First-principles data

According to r2SCAN, Rh₂MnSi in Pnma has a volume of 13.9 Å^3/atom.
According to HSE06, PdPtS₂ in Pmmm has a volume of 18.7 Å^3/atom.
According to r2SCAN, NaFeS₂ in P4₁2₁2 has a volume of 22.5 Å^3/atom. In experiments on NaFeS2 (I222), the volume is 22.84 Å³/atom (diffraction).
According to r2SCAN, EuPdBi in Pnma has a volume of 25.3 Å^3/atom.
According to r2SCAN+rVV10, CaC₃ in R3̄m has a volume of 15.2 Å^3/atom.
At the r2SCAN level, V₅Mn₄Sn in P4/mmm shows a volume of 14.5 Å^3/atom.
According to r2SCAN, CaGd₂SnC in P4/mmm has a volume of 24.3 Å^3/atom.
At the r2SCAN level, alarsite (aluminium arsenate) shows a volume of 13.7 Å^3/atom. As measured, it has a volume of 13.66 Å³/atom (diffraction).